r2SCAN predicts that Zr4B2TeSe in P-6m2 (on the lattice of Zr4C2TeSe) has a mean distance to the closest neighbouring atom of 2.503 Å and an average distance from the B site to its 6 nearest neighbors of 2.393 Å.
r2SCAN predicts that PbSnSeTe in R-3m, #166 has a calculated minimum direct energy gap of 0.349 eV.
HSE06+D3(BJ) gives ordered AlClI1.5Br0.5 in P1, #1 a bulk modulus B0 of 20 GPa.
PBEsol gives Zr2ScPt3Pd3In3 in Imm2, #44 a calculated energy gap of 0.00 eV.
r2SCAN gives ZnSiO3 in P-1, #2 a softest optical mode frequency at q = 0 (negative if unstable) of 74.85 1/cm, an average ε∞ of 2.816 and an orientationally averaged refractive index in the long-wavelength limit of 1.678. When ZnSiO3 (amorphous) is measured, the refractive index is 1.65 (at 589 nm).
r2SCAN predicts that WH in P6_3/mmc, #194 ((0001) biaxial strain, ε = -3%) has a cell volume per atom of 8.5 Å³/atom.
r2SCAN gives LiLu2NbO6 in R3, #146 (with the lattice vectors of LiSc2NbO6) a calculated energy gap of 4.22 eV.
r2SCAN+D3(BJ) gives ordered Hf0.5Zr0.5S2 in C2/m, #12 a shortest bond length from S to its first coordination sphere of 2.534 Å and a longest S bond length in the first coordination shell of 2.563 Å.
r2SCAN predicts that KRbMg2P2 in P4mm has a softest optical mode frequency at q = 0 (negative if unstable) of 86.00 1/cm, an average lattice thermal conductivity at 300 K of 3.215 W/m·K, a phonon thermal conductivity perpendicular to the c-axis at 300 K of 4.265 W/m·K, a phonon thermal conductivity along the c-axis at 300 K of 1.115 W/m·K and an isotopically pure lattice thermal conductivity κ_pure at 300 K, averaged over x, y and z of 3.265 W/m·K.
revTPSS gives L10 AuCu (-2.4% uniaxial strain parallel to [001]) a cell volume per atom of 14.1 Å³/atom. As measured, unstrained AuCu (P4/mmm) has a volume of 14.39 Å³/atom (diffraction).
r2SCAN gives Sc3SiTe2 in Immm a softest optical mode frequency at q = 0 (negative if unstable) of 78.66 1/cm.
HSE06 gives Cs3PS3 in R3m a calculated energy gap of 3.31 eV.
PBEsol+SOC gives ordered Sr0.5Ca0.5Ir2Ge2 in Cmmm, #65 a calculated energy gap of 0.00 eV.
PBEsol predicts that TiMoRu3Ir3 in P4mm has a resistivity ρ at 300 K of 17.4 uOhm cm.
HSE06 predicts that Na2ThAu2Te4 in C2/m, #12 has a calculated energy gap of 1.25 eV.
LDA gives MgSc3Ag2 in P4/mmm, #123 a calculated energy gap of 0.00 eV.
HSE06+D3 gives CaMgAsI in R-3m, #166 a calculated minimum direct energy gap of 3.256 eV.
r2SCAN+rVV10 gives CoAlSi in F-43m, #216 a cell volume per atom of 13.5 Å³/atom.
HSE06 predicts that Cs2CoCl6 in Fm-3m, #225 (remark: doubtful: the run may have ended in a false, metastable or unconverged electronic or spin state) has a heat of formation of -1.25 eV atom⁻¹.
LDA predicts that 2H-MoTe2 (remark: without LO-TO splitting) has a highest-frequency Γ mode without LO–TO splitting of 289 1/cm. When MoTe2 (P63/mmc) is measured, the highest zone-centre phonon is 290 cm⁻¹ (micro-Raman).
HSE06 gives PtNiSi in P4_2/mmc, #131 a heat of formation of -0.62 eV atom⁻¹.
SCAN predicts that MgTi2Sn in P4/mmm, #123 has a DOS within ~0.2 eV of EF of 0.902 states/eV per atom and an average Fermi velocity of 3.336 10⁵ m/s.
HSE06 gives PdSb2 in Pnnm a bulk modulus B0 of 96 GPa.
PBEsol gives TaWMoC3 in R3, #146 a heat of formation of -0.24 eV atom⁻¹.
PBE0-1/3 gives Fr2TlGaCl6 in Fm-3m, #225 a cell volume per atom of 32.5 Å³/atom.
PBEsol predicts that ordered In0.25Ga0.75P0.5Sb0.5 in R3m, #160 has an arithmetic mean of the Voigt and Reuss shear moduli of 31.94 GPa, a modulus of elasticity (Hill average) of 81.09 GPa, a second-order elastic constant C11 of 104.1 GPa, a second-order elastic constant C12 of 35.15 GPa, a second-order elastic constant C13 of 30.76 GPa and a second-order elastic constant C33 of 127.5 GPa.
WC predicts that Ba3SnO in Imma, #74 has a calculated energy gap of 0.00 eV.
LDA predicts that Sc2VZn in P4/mmm, #123 (with the lattice vectors of Sc2NbZn) has a calculated energy gap of 0.00 eV.
PET-OMat-S (machine-learned potential) predicts that Tl3VS4 in I-43m, #217 has a cell volume per atom of 28.4 Å³/atom. Measurements on Tl3VS4 (I-43m) find a volume of 26.41 Å³/atom (diffraction).
r2SCAN predicts that chalcopyrite ZnSnP2 in I-42d (at 1 GPa) has a relative volume change of -1.292 %.
LDA gives KAlO2 in Pna2_1, #33 (remark: doubtful: it includes the strain energy of another functional's geometry) a heat of formation of -2.90 eV atom⁻¹. In the lab, KAlO2 (Pbca) shows a formation enthalpy of -1141 kJ/mol (298 K).
r2SCAN predicts that Hf2Zr2C in P-3m1, #164 has a crystallographic density Dx of 9.546 g/cm^3, a mean distance to the closest neighbouring atom of 2.626 Å, a lattice parameter a of 3.251 Å, a c of 10.48 Å and an average distance from the C site to its 6 nearest neighbors of 2.273 Å.